DFT results

formula  space group  system  method  remark  result  experiment
Fe2Se3  R-3c  -  DFT (PBEsol)  -  elastic stiffness coefficient c33 182.0 GPa; elastic stiffness coefficient c44 99.63 GPa; νH 0.251; longitudinal wave velocity of the polycrystalline aggregate 5.677 km/s; aggregate shear-wave velocity VS 3.272 km/s; elastic-constant Debye temperature TD 433.6 K  -
Ac4AsPH4Br2  C2/m  -  r2SCAN+D3(BJ)-ATM  doubtful  direction-averaged hole mass mh (harmonic mean) 0.456 mₑ  -
PoGa2S4  I4/m  +1.2% biaxial strain in the (001) plane  DFT (r2SCAN)  -  V/N 25.4 Å³/atom  -
Bi₂O₂Se  I4/mmm  pressure: 2.5 GPa  DFT (r2SCAN)  -  V/N 18.1 Å³/atom  Bi2O2Se (I4/mmm) at ambient pressure: volume = 18.49 Å³/atom (diffraction)
SrCaNI  P-3m1  -  DFT (PBEsol)  -  average electron effective mass 0.67 mₑ  -
Zr₂Sn₂PtS₁₀  P3̄m1  pressure: 0.5 GPa  RS-DDH  -  computed direct band gap 1.890 eV  -
InIBr₂  Cm  -  r2SCAN+D3(BJ)  -  formation energy from the elements -1.11 eV per atom  -
In₆WO₁₂  R3̄  +3% equibiaxial strain in (0001), other strain components zero  DFT (r2SCAN)  -  E(ε) − E(0) 24.23 meV per atom; ⟨σ∥⟩ (tension positive) 9.712 GPa  -
CaAgO₂  P4/mmm  -  MACE-MPA-0 (machine-learned potential)  -  formation energy from the elements -1.58 eV per atom  -
Hf₂N₂Se  P6₃/mmc  in the unit cell of Hf₂N₂S  DFT (r2SCAN)  -  computed direct band gap 2.184 eV  -
AuInPd₂  Pmm2  -  hybrid DFT (HSE06)  -  aggregate shear-wave velocity VS 1.424 km/s; elastic-constant Debye temperature TD 186.9 K  -
RhCu  P4/nmm  -  DFT (r2SCAN)  -  ρab (phonon-limited, 300 K) 12.71 micro-ohm cm; phonon-limited electrical resistivity ρc at 300 K 16.59 micro-ohm cm; electron-phonon interaction constant lambda 0.309; electron mean free path at 300 K 7.034 nm  -